Computed values

C$_{14}$H$_{10}$Bi$_{4}$ (P$\bar{1}$) / rVV10 / heat of formation 0.15 eV atom⁻¹
Ba$_{2}$GeO$_{6}$Ti (P4/mmm) / rigid-ion Morse (force field) (remark: without LO-TO splitting) / ω$_{max}$(Γ) 683 cm-1
L10 PtFe (P4/mmm), +1.6% biaxial strain in the (001) plane, other dimensions held / optB88-vdW (remark: not the ground state) / net spin moment 0.00 Bohr magnetons per atom [experiment: unstrained PtFe (P4/mmm): net moment 1.7 μB/atom]
AgAlInLiS$_{4}$ (I$\bar{4}$) / DFT-r2SCAN / heat of formation -1.05 eV atom⁻¹
BaLaN$_{5}$Ti$_{2}$ (P4/mmm), under uniaxial strain of +1% in the [001] direction / DFT-r2SCAN / V/N 14.4 Å³/atom
AgCu$_{8}$ (P$\bar{3}$1m) / DFT-r2SCAN / E − E(I4/mmm) 11.12 meV per atom
Al$_{3}$Co$_{2}$Ni$_{3}$ (P4/mmm) / DFT-HSE06 / V/N 11.2 Å³/atom
AgB$_{2}$CuSe$_{4}$ (I$\bar{4}$), under biaxial strain of +1% in the (001) plane / BEEF-vdW / V/N 19.0 Å³/atom
ordered Hf$_{0.5}$Ti$_{1.5}$Sn (P$\bar{6}$m2) / DFT-PBEsol / density of states N(E) averaged over approximately E$_{F}$ ± 0.4 eV 0.885 states/eV per atom
HfMn$_{2}$Ni$_{9}$ (P4/mmm) / PET-OMat-S (machine-learned potential) / elastic modulus C$_{44}$ 120.0 GPa / VRH Poisson's ratio 0.286 / polycrystalline longitudinal elastic wave velocity v$_{l}$ 5.484 km/s / S-wave velocity of the polycrystalline material 3.001 km/s / Debye temperature from elastic constants 437.5 K
O$_{4}$Pb$_{2}$Ti (I4/mmm) / DFT-r2SCAN / V/N 14.1 Å³/atom
Cd$_{2}$PbSe$_{4}$Zn (Cm), under biaxial strain of +0.8% in the (010) plane / DFT-HSE06 / V/N 29.4 Å³/atom